Computed values

At the vdW-DF3-opt1 level, InAlO₂Cl₂ (space group Pmm2, No. 25) shows an average volume per atom of 17.0 Å^3/atom.

According to r²SCAN, In₂Sr₃O₅Se (space group P4/mmm, No. 123) has a lowest optical-branch frequency at the BZ center (negative for an imaginary mode) of -77.92 cm⁻¹.

At the r2SCAN+D3(BJ)-ATM level, CuGeAsTe (space group R3m) shows an enthalpy of formation of -0.04 eV/atom.

At the mBEEF level, BeBa₂N₂ (space group I4/mmm, No. 139) (uniaxial strain ∥ [100]: +1.5%) shows an average volume per atom of 20.7 Å^3/atom.

According to MACE-MPA-0 (machine-learned potential), AlGaSc₂N₄ (space group P4mm, No. 99) has an enthalpy of formation of -1.22 eV/atom.

At the PBEsol level, ordered Mg₀.₅Cd₀.₅S (space group C2/m, No. 12) shows a lattice parameter a of 6.812 Å, a unit-cell parameter b of 3.934 Å, a mass per unit volume of 3.490 g/cm³, an average nearest-neighbor distance ⟨d_NN⟩ of 2.378 Å and a mean bond length at the Cd site for 2-fold coordination of 2.305 Å.

At the DSH level, Rb₂HOBr (space group P2₁/m, No. 11) (uniaxial strain ∥ [001]: +1%) shows a calculated min. direct gap of 7.532 eV.

According to HSE06, AlGaInSb₃ (space group Cm, No. 8) has a calculated bandgap of 0.70 eV.

According to DD-PBE0, NaInSe2 (space group P-3m1) has a calculated bandgap of 1.79 eV.

According to r²SCAN, rubidium magnesium chloride (space group Pm-3m, No. 221) (+1% biaxial strain in (110), no Poisson relaxation) has a lowest optical-branch frequency at the BZ center (negative for an imaginary mode) of 67.76 cm⁻¹, an orientationally averaged electronic relative permittivity ε_r,∞ of 2.686 and a long-wavelength refractive index n_∞ averaged over polarisation directions of 1.639.

According to PBEsol, 4H-germanium (P63/mmc starting geometry) (remark: without LO-TO splitting) has a highest-frequency Γ mode without LO–TO splitting of 284 cm⁻¹. When Ge (diamond, Fd-3m) is measured, the highest zone-centre phonon is 300.7 cm⁻¹ (single crystal, 298 K, Raman scattering).

At the PBEsol level, Ga₃In₂As₄Sb (space group R3m, No. 160) (remark: without LO-TO splitting) shows a highest-frequency Γ mode without LO–TO splitting of 249 cm⁻¹.

According to GAM, cadmium metatantalate (space group Imm2, No. 44) has a harmonic mean of the directional hole effective masses of 2.116 m0.

According to LAK, δ-titanium nitride (biaxially strained by -1% in the (111) plane) has an average volume per atom of 9.7 Å^3/atom. Experiment gives unstrained TiN (Fm-3m) a volume of 9.51 Å³/atom (diffraction).

At the r²SCAN level, base-centered orthorhombic (BCO) TiNi (-1.5% biaxial strain in (001), no Poisson relaxation) shows an electronic DOS in a window of about ±0.2 eV centered on the Fermi energy of 0.472 states/eV per atom, a Fermi-surface average of v_F of 2.691 10⁵ m/s, a strain energy per atom of 6.737 meV per atom and a mean in-plane stress (negative in compression) of -5.617 GPa.

According to r²SCAN, GaIr₂Ca₂Si (space group P4mm, No. 99) has an electronic DOS in a window of about ±0.4 eV centered on the Fermi energy of 0.389 states/eV per atom.

At the LDA level, Cu2GaAlSe4 (space group I-4) shows an average volume per atom of 20.9 Å^3/atom.

At the WC level, Ir₃Ta (space group P6₃/mmc, No. 194) shows a calculated bandgap of 0.00 eV.

According to DD-RSH-CAM, NbGaBaO₅ (space group C2/c, No. 15) has a calculated bandgap of 5.73 eV.

At the SCAN+rVV10 level, TaHf (space group Fd-3m, No. 227) shows an electronic DOS in a window of about ±0.2 eV centered on the Fermi energy of 1.496 states/eV per atom and a Fermi-surface average of v_F of 4.578 10⁵ m/s.

According to PBEsol, Pb2CdS2Se (space group P3m1) has a single-crystal elastic constant C13 of 50.51 GPa, a single-crystal elastic constant C33 of 89.26 GPa, a single-crystal elastic constant C44 of 32.05 GPa, a ν (Hill average) of 0.326, a longitudinal sound speed in the polycrystalline material of 3.594 km/s and a polycrystalline transverse sound velocity of 1.826 km/s.

According to HSE06, Pd₂Zr₂Ca (space group I4/mmm, No. 139) has a compression modulus of 88 GPa.

At the HSE06 level, MgBa₂S₂Br₂ (space group I4/mmm, No. 139) shows an enthalpy of formation of -2.16 eV/atom.

At the PBEsol level, ordered Ta₀.₅Nb₀.₅Co₃ (space group Fm-3m, No. 225) (biaxially strained by +1% in the (110) plane) shows a room-temperature resistivity of 12.0 μΩ cm.